First-principles data

RuPtNi₄Si₆ (#121) by PET-OMat-S (machine-learned potential) -> heat of formation -0.28 eV/atom
LaAgTa₂O₇ (#119) by GGA-PBEsol -> cell length a 3.880 Å, c-axis length 21.18 Å
TaVNbWO8 (Imm2) by GGA-PBEsol -> average DOS within approximately ±0.4 eV of the Fermi level 0.359 states/eV per atom
MgHf₂O₅(001) slab (#63), film thickness 10.4 Å by GGA-PBEsol -> conduction band minimum below the vacuum level 1.79 eV
ZrCrRu₂(110) slab (#123), film thickness 4.5 Å by RPBE -> average DOS within approximately ±0.2 eV of the Fermi level 1.220 states/eV per atom, spin polarization P close to the Fermi level 44.09 %, largest atomic spin magnetic moment 2.765 Bohr magnetons
GaSb (#119) by LDA -> average DOS within approximately ±0.2 eV of the Fermi level 0.392 states/eV per atom, average Fermi velocity 11.90 10⁵ m/s
Zn₂PI (#160), two-dimensional (2D) nanosheet, 1L by HSE06+D3(BJ) (remark: doubtful) -> conduction band minimum below the vacuum level 2.38 eV
GeSi3O8 (Cmmm) by rigid-ion Morse (force field) -> V/N 8.6 Å3/atom
ZrGa2-type TiAl₂(100) slab, film thickness 7.8 Å by PET-MAD-S 1.6 (machine-learned potential) -> E_surf 1.89 J m⁻²
NbSe2 (P63/mmc), sheet, 4 layers by LDA -> average DOS within approximately ±0.2 eV of the Fermi level 0.680 states/eV per atom
chalcopyrite CuInSe₂(110) slab, film thickness 8.2 Å by PET-OMAD-S (machine-learned potential) -> E_surf 0.38 J m⁻²
NbNO (#12) by GGA-PBE -> V/N 13.7 Å3/atom [experiment: NbNO (P21/c): volume = 10.65 Å³/atom (diffraction)]